Calculated properties

- Ba3Br5Cl in Amm2: r2SCAN+D3(BJ)-ATM volume per atom 33.1 Å³/atom
- BaZnO2 (barium zincate) in Cmcm, no. 63, at 15 GPa: PBEsol+D3 volume per atom 13.5 Å³/atom [lab value: BaZnO2 (P3121) at ambient pressure: volume 16.84 Å³/atom (diffraction)]
- NiAs-type IrSn in P6_3/mmc, no. 194, at 1.5 GPa: optB86b-vdW volume per atom 19.4 Å³/atom [lab value: IrSn (P63/mmc) at ambient pressure: volume 19.05 Å³/atom (diffraction)]
- Ta4Nb2MoW5 in I4mm: DFT (PBEsol) volume per atom 16.5 Å³/atom